Simulation summary

Crystal; Symmetry; System; Theory; Remark; Volume [Å³ per atom]; lab value
GaAlAs2; R-3m; -; PET-OMat-S (machine-learned potential); -; 19.2; -
zincblende BeS; F-43m; -; GGA-PBEsol; -; 14.2; -
wurtzite HgS; -; -; Stillinger-Weber (force field); -; 25.1; HgS (F-43m): volume 25.05 Å³/atom (diffraction)
BP; P-6m2; -; GGA-PBEsol; -; 10.2; BP (F-43m): volume 11.68 Å³/atom (diffraction)
luzonite AlGa3As4; P-43m; -; PET-OMAD-S (machine-learned potential); -; 22.8; -
Al2S3; Cc; -; PET-OMAD-S (machine-learned potential); -; 21.2; -
wurtzite ZnS; -; started as wurtzite; GGA-PBEsol; -; 19.2; volume 19.81 Å³/atom (diffraction)
alpha-TiAu; -; -; GGA-PBEsol; -; 16.4; TiAu (Pm-3m): volume 17.23 Å³/atom (diffraction)
IrAl2; P4/mmm; -; WC; -; 17.0; -
Na2Te; Fm-3m; -1% uniaxial strain along [001]; r²SCAN; -; 31.8; unstrained Na2Te (Fm-3m): volume 32.42 Å³/atom (diffraction)
β-Li3Sb; -; +0.8% biaxial strain in the (001) plane; r²SCAN; -; 17.6; unstrained Li3Sb (Fm-3m): volume 17.64 Å³/atom (diffraction)
InGaAlP3; P3m1; +1.6% uniaxial strain along [0001]; PET-OMAD-S+D3(BJ) (machine-learned potential); -; 21.5; -
NbMo2Al; P4/mmm; -; DFT-LDA; -; 15.5; -
La2Te2S; P-3m1; -; r²SCAN; -; 37.3; -
KO3Br; R3m; at 1.5 GPa; SevenNet-l3i5 (machine-learned potential); -; 17.2; KO3Br (R3m) at ambient pressure: volume 16.95 Å³/atom (diffraction)
antifluorite Ca2Si; -; -; GGA-PBEsol; -; 29.7; -
wurtzite AlN; P63mc; at 6 GPa; GGA-PBE; -; 10.4; AlN (P63mc) at ambient pressure: volume 10.43 Å³/atom (diffraction)
TlSbTe2; R-3m; -; PET-OMAD-S (machine-learned potential); -; 32.2; volume 32.93 Å³/atom (diffraction)
α-BeSO4; -; -1.2% biaxial strain in the (001) plane; GGA-PBEsol; -; 11.6; unstrained BeSO4 (I-4): volume 11.59 Å³/atom (diffraction)
MgAgSb; F-43m; at 6 GPa; DFT-LDA; -; 20.4; MgAgSb (I-4c2) at ambient pressure: volume 22.27 Å³/atom (diffraction)
TeO3; R-3c; -; r²SCAN; -; 11.5; volume 11.27 Å³/atom (diffraction)
gamma-TiAl; P4/mmm; at 10 GPa; r²SCAN; -; 14.9; -
1T-SnS2; -; -0.5% biaxial strain in the (0001) plane; PBE+D3(BJ); -; 22.4; -
CdAs2O6; P-31m; +0.75% uniaxial strain along [0001]; GGA-PBEsol; -; 11.3; unstrained CdAs2O6 (P-31m): volume 10.91 Å³/atom (293 K, diffraction)
Cs3BrCl2; P-3m1; -; DFT-LDA; -; 32.6; -
layered LiCoO2; R-3m; -; GGA-PBEsol; -; 7.9; volume 8.04 Å³/atom (298 K, diffraction)
FeAg3; Pm-3m; -; GGA-PBEsol; not the ground state; 15.7; -
Cu3Au-type Pt3In; -; -0.5% biaxial strain in the (001) plane; GGA-PBEsol; -; 15.9; unstrained Pt3In (Pm-3m): volume 15.86 Å³/atom (diffraction)
Ga2SeS; R3m; -; DFT-LDA; -; 22.1; -
MgO; Fm-3m; -; DFT-LDA; -; 9.0; volume 9.34 Å³/atom (diffraction)
IrRhNiAl3; P4mm; -; GGA-PBEsol; -; 12.8; -
Ta; Im-3m; -; optB88-vdW; -; 18.2; volume 18.06 Å³/atom (diffraction)